DFT results

formula, space group, case, functional, result, measured
yttrium sesquitelluride, #70, -, GGA-PBE, volumetric mass density 5.26 g/cm3; energy above the convex hull of competing phases -91 meV per atom; cohesion energy 4.57 eV/atom, -
ThNi4Si, #65, -, r²SCAN, computed bandgap energy 0.00 eV, -
Na2Ca3Ta2O9, #155, -, r²SCAN, volume per atom 14.0 A^3/atom, "volume = 13.77 Å³/atom (293 K, diffraction)"
(HClO)(BrClO), #4, -, r2SCAN+D4, volume per atom 22.0 A^3/atom, -
CaCu2TeBr2, #14, -, HSEsol, volume per atom 26.9 A^3/atom, -
K3NiSbO5, #12, -, r²SCAN, computed bandgap energy 2.24 eV, -
Be4ReN5, #9, compare: mixture, DFT-LDA, V_LDA 8.24 A^3/atom; formation energy in the local density approximation -0.912 eV/atom, -
IrTeBr, #59, -, optB86b-vdW, computed bandgap energy 0.00 eV, -